Simulation summary

1. Fe₂O(PO₄) (space group I4₁md): HSE06 largest atomic magnetic moment 3.81 Bohr magnetons, magnetisation μ0M 0.00 T, E(lowest non-FM order) − E(FM) -51 meV per magnetic atom; vs experiment: Fe2O(PO4) (Pnma): ordered moment 4.22 μB (for Fe, the larger of two iron sites, at 12.1 K)
2. ErFeO₃ orthoferrite: r2SCAN+U (remark: 4f moments left out) largest atomic magnetic moment 3.93 Bohr magnetons, magnetisation μ0M 0.00 T, E(lowest non-FM order) − E(FM) -203 meV per magnetic atom; vs experiment: ordered moment 5.8 μB (for Er, 1.25 K), saturation magnetisation 0.0081 T